C2H7NaO4S2 (Pna21): theory against experiment

Volume. Calculations give 10.79 Å³/atom with r2SCAN+rVV10. Measurements give 11.29 Å³/atom (223 K, diffraction).